DFT results

Task: estimate the GGA-PBEsol result for ordered GeS0.125Se0.75Te0.125 (space group Cmmm).
Answer: incompressibility 65 GPa

Q: What does HSE give for ordered BaSe0.25S0.5Te0.25 (space group Pmmm)?
A: The max. Γ phonon freq. (computed cell) is 195.6 cm⁻¹ and the formation energy referenced to the Pmmm phases of Ba4Se3Te and Ba4S3Te is 15.97 meV per atom.

Task: estimate the PET-MAD-S 1.6 (machine-learned potential) result for ZnCd5S2Te4 (space group P3m1) (remark: without LO-TO splitting).
Answer: highest Γ-point phonon frequency 296 cm⁻¹

Task: estimate the GGA-PBEsol result for NaLaSeS (space group C2/m).
Answer: incompressibility 38 GPa

Q: What does r²SCAN+D3(BJ)-ATM give for ordered HgSe0.2Te0.8 (space group R3m)?
A: The cell volume per atom is 33.8 Å^3/atom.

Task: estimate the GGA-PBEsol result for In2C3N6 (space group C2/m) (-3% uniaxial strain along [100]) (remark: without LO-TO splitting).
Answer: highest Γ-point phonon frequency 2108 cm⁻¹

Q: What does TASK give for SnPtO4 (space group I41md)?
A: The effective mass of electrons is 0.48 m_0.

Q: What does GGA-PBEsol give for AgIn2S3I (space group Cm) (remark: without LO-TO splitting)?
A: The highest Γ-point phonon frequency is 316 cm⁻¹.

Q: What does r²SCAN give for VFe3 (space group Pm-3m) (+1% uniaxial strain along [111], other dimensions held) (remark: doubtful)?
A: The average distance from each atom to its closest neighbor is 2.568 Å, the shortest bond length from V to its first coordination sphere is 2.568 Å and the longest V–X distance (X = first-shell neighbor) is 2.585 Å.

Task: estimate the GGA-PBEsol result for Y5Mg (space group P-6m2).
Answer: ρλ perpendicular to the c-axis 14.55 10⁻¹⁶ Ω m², product of resistivity and electron mean free path along the c direction 25.65 10⁻¹⁶ Ω m², isotropic Poisson ratio (VRH) 0.283, longitudinal wave velocity of the polycrystalline aggregate 3.939 km/s, transverse elastic wave velocity in the polycrystal 2.167 km/s and elastic-constant Debye temperature T_D 231.1 K

Task: estimate the r²SCAN result for ordered In0.8Ga0.2As0.6Sb0.4 (space group R3m) (+1.5% biaxial strain in the (11-20) plane).
Answer: strain energy E_s 3.900 meV per atom and direction-averaged in-plane stress σ_ip (positive for tension) 1.438 GPa

Q: What does HSE give for Ta3GeC (space group Cmcm)?
A: The cell volume per atom is 14.5 Å^3/atom.

Task: estimate the r²SCAN result for Pt4ZnCuAl2 (space group Cmmm).
Answer: cell volume per atom 14.0 Å^3/atom

Task: estimate the N12 result for YTlSSe (space group P-6m2) (-3.6% uniaxial strain along [0001]).
Answer: calculated minimum direct band gap 2.171 eV

Task: estimate the PET-OMat-S (machine-learned potential) result for LaYPd2 (space group P4/mmm).
Answer: elastic constant C44 14.37 GPa, isotropic Poisson ratio (VRH) 0.382, longitudinal wave velocity of the polycrystalline aggregate 3.630 km/s, transverse elastic wave velocity in the polycrystal 1.587 km/s and elastic-constant Debye temperature T_D 186.8 K

Task: estimate the PET-OMAD-S (machine-learned potential) result for ordered HfTa1.5Nb0.5N3 (space group P-6m2).
Answer: wavenumber of the lowest-lying optical phonon at the Brillouin zone centre (negative if imaginary) 62.82 cm⁻¹

Task: estimate the LAK result for Hf2GeN (space group P63/mmc) (+1.2% biaxial strain in the (0001) plane) (remark: doubtful).
Answer: strain energy E_s 2.938 meV per atom

Task: estimate the SevenNet-0 (machine-learned potential) result for Ga4PN2Sb (space group Pm) (remark: doubtful: it relaxed to a cell whose proportions differ from the given one's by over 8%).
Answer: wavenumber of the lowest-lying optical phonon at the Brillouin zone centre (negative if imaginary) 43.24 cm⁻¹

Task: estimate the WC result for Al4NP3 (space group Amm2) (at 8 GPa).
Answer: calculated band gap E_g 0.00 eV

Q: What does HSE give for BaIrSnO6 (space group P312) (remark: not the ground state)?
A: The cell volume per atom is 15.7 Å^3/atom.

Measurements on MgTiO3 (R-3) find a band gap of 3.7 eV (298 K).
Q: What does DD-r²SCANH give for LiNbO3-type MgTiO3 (space group R3c)?
A: The calculated minimum direct band gap is 6.041 eV.

In the lab, unstrained PtIn2 (Fm-3m) shows a volume of 21.48 Å³/atom (diffraction).
Q: What does r²SCAN give for fluorite-type PtIn2 (+0.75% uniaxial strain along [110])?
A: The cell volume per atom is 22.0 Å^3/atom.

Q: What does GGA-PBEsol give for ScPt5Al2 (space group I4/mmm) (on the lattice of YPt5Al2) (remark: without LO-TO splitting)?
A: The highest Γ-point phonon frequency is 335 cm⁻¹.

Task: estimate the r²SCAN result for SrSnTeO6 (space group P312).
Answer: cell volume per atom 14.6 Å^3/atom

Q: What does evGW0@r²SCAN give for Sr2CdSe3 (space group Immm)?
A: The calculated band gap E_g is 2.71 eV.

Q: What does mBEEF give for Y2VAsO8 (space group I-4m2)?
A: The hole effective mass m_h* harmonically averaged over directions is 4.130 m_0.

Task: estimate the HSE result for Ba2ZnIn (space group Fm-3m).
Answer: electronic DOS in a window of about ±0.2 eV centered on the Fermi energy 0.744 states/eV per atom and ⟨v_F⟩ 4.927 10⁵ m/s

Q: What does HSE give for Ti4S5O (space group C2)?
A: The electronic DOS in a window of about ±0.4 eV centered on the Fermi energy is 0.248 states/eV per atom.

Q: What does rVV10 give for SrAuZnGa2 (space group I-4m2)?
A: The electronic DOS in a window of about ±0.2 eV centered on the Fermi energy is 0.461 states/eV per atom.

Task: estimate the r²SCAN result for Tl2SnTe (space group I-42d).
Answer: cell volume per atom 39.3 Å^3/atom

Task: estimate the HSE06+D3(BJ) result for HfSnS3Se (space group Pm).
Answer: calculated band gap E_g 0.51 eV

Task: estimate the N12 result for TaSi2C3 (space group P3m1).
Answer: ΔE_f 0.03 eV per atom